First-principles data

hybrid DFT (HSE06) run on Cs3CdGe2Br9 (space group P-3m1) finished: calculated least direct gap = 2.11 eV, calculated band gap with spin-orbit coupling = 1.87 eV
hybrid DFT (HSE06) run on ScVO2Br2 (space group Pmm2) finished: calculated least direct gap = 2.76 eV
hybrid DFT (HSE06) run on CsGdZnO3 (space group Cmcm) finished: calculated least direct gap = 4.52 eV
r2SCAN+rVV10 run on half-Heusler GdPdBi finished: calculated least direct gap = 0.32 eV, calculated band gap with spin-orbit coupling = 0.10 eV [lab value: band gap 0.08 eV (polycrystal, Arrhenius slope of high-temperature resistivity), band gap 0.07 eV (polycrystal, thermal activation of resistivity above room temperature)]
hybrid DFT (HSE06) run on LiCuUS3 (space group Cmcm) finished: calculated least direct gap = 2.34 eV
hybrid DFT (HSE06) run on cinnabar (HgS) (space group P3221) finished: calculated least direct gap = 2.26 eV, calculated band gap with spin-orbit coupling = 2.20 eV, calculated least direct gap with spin-orbit coupling = 2.27 eV [lab value: band gap 2.1 eV (red HgS), band gap 2.0 eV (red form)]
hybrid DFT (HSE06) run on LaSiO3F (space group P-62c) finished: calculated least direct gap = 7.44 eV, calculated band gap with spin-orbit coupling = 7.26 eV
hybrid DFT (HSE06) run on MnPF (space group P-1) finished: calculated least direct gap = 1.15 eV
hybrid DFT (HSE06) run on Cs3Eu2Cl9 (space group P-3m1) finished: calculated least direct gap = 2.26 eV
hybrid DFT (HSE06) run on silver indium disulfide (space group R-3m) finished: calculated least direct gap = 2.11 eV, calculated band gap with spin-orbit coupling = 1.94 eV [lab value: AgInS2 (chalcopyrite, I-42d): band gap 1.9 eV; AgInS2 (I-42d): band gap 1.86 eV (300 K, polarized electroreflectance)]
r2SCAN+rVV10 run on CrPTeS3 (space group C2/m) finished: calculated least direct gap = 1.41 eV, calculated band gap with spin-orbit coupling = 1.05 eV
r2SCAN+rVV10 run on Cs3HClF (space group P21/m) finished: calculated least direct gap = 3.65 eV
DFT (r2SCAN) run on Ca3BN3 (space group P63/m) finished: calculated least direct gap = 1.60 eV
hybrid DFT (HSE06) run on Ca3Sc2NpN6 (space group C2/m) finished: calculated least direct gap = 2.80 eV
hybrid DFT (HSE06) run on SrZrO2S (space group P4mm) finished: calculated least direct gap = 4.63 eV, calculated band gap with spin-orbit coupling = 4.09 eV
hybrid DFT (HSE06) run on CeNiF6 (space group Fm-3m) finished: calculated least direct gap = 3.25 eV
r2SCAN+U run on Mn7F18 (space group P-1) finished: calculated least direct gap = 0.27 eV
r2SCAN+rVV10 run on Hg3GeO2F6 (space group P-3m1) finished: calculated least direct gap = 2.55 eV, calculated band gap with spin-orbit coupling = 2.30 eV
hybrid DFT (HSE06) run on C5H3NOS (space group P21/c) finished: calculated least direct gap = 3.59 eV, calculated band gap with spin-orbit coupling = 3.55 eV
hybrid DFT (HSE06) run on SrRuO4F (space group C2/m) finished: calculated least direct gap = 1.70 eV
DFT (r2SCAN) run on yttrium metaborate (space group Ibam) finished: calculated least direct gap = 5.87 eV
hybrid DFT (HSE06) run on SrVF5 (space group P21/c) finished: calculated least direct gap = 3.59 eV
hybrid DFT (HSE06) run on C10H5F3N4S (space group P-1) finished: calculated least direct gap = 3.27 eV, calculated band gap with spin-orbit coupling = 3.18 eV
hybrid DFT (HSE06) run on KHfS2F (space group P21/m) finished: calculated least direct gap = 2.75 eV, calculated band gap with spin-orbit coupling = 2.73 eV, calculated least direct gap with spin-orbit coupling = 2.73 eV
hybrid DFT (HSE06) run on NaIn2UI6 (space group R3) finished: calculated least direct gap = 2.95 eV
hybrid DFT (HSE06) run on Y2CrN4 (space group P21/m) finished: calculated least direct gap = 2.31 eV, calculated band gap with spin-orbit coupling = 2.21 eV
GW (G₀W₀@r2SCAN) run on double perovskite Ba2CoMoO6 finished: calculated least direct gap = 1.86 eV, calculated band gap with spin-orbit coupling = 1.66 eV, quasiparticle weight at valence top = 0.60, quasiparticle weight at conduction bottom = 0.66
hybrid DFT (HSE06) run on Ba6Bi4O (space group P4/mnc) finished: calculated least direct gap = 0.32 eV
hybrid DFT (HSE06) run on Hg2ZnTe3 (space group Cc) finished: calculated least direct gap = 0.66 eV, calculated band gap with spin-orbit coupling = 0.36 eV, calculated least direct gap with spin-orbit coupling = 0.36 eV
DFT (r2SCAN) run on K2(N3)Br (space group P4/mbm) finished: calculated least direct gap = 4.42 eV
hybrid DFT (HSE06) run on YAsTe (space group Pnma) finished: calculated least direct gap = 0.60 eV, calculated band gap with spin-orbit coupling = 0.53 eV, calculated least direct gap with spin-orbit coupling = 0.56 eV
hybrid DFT (HSE06) run on FrOH·H2O (space group Amm2) finished: calculated least direct gap = 5.37 eV, calculated band gap with spin-orbit coupling = 5.36 eV, calculated least direct gap with spin-orbit coupling = 5.36 eV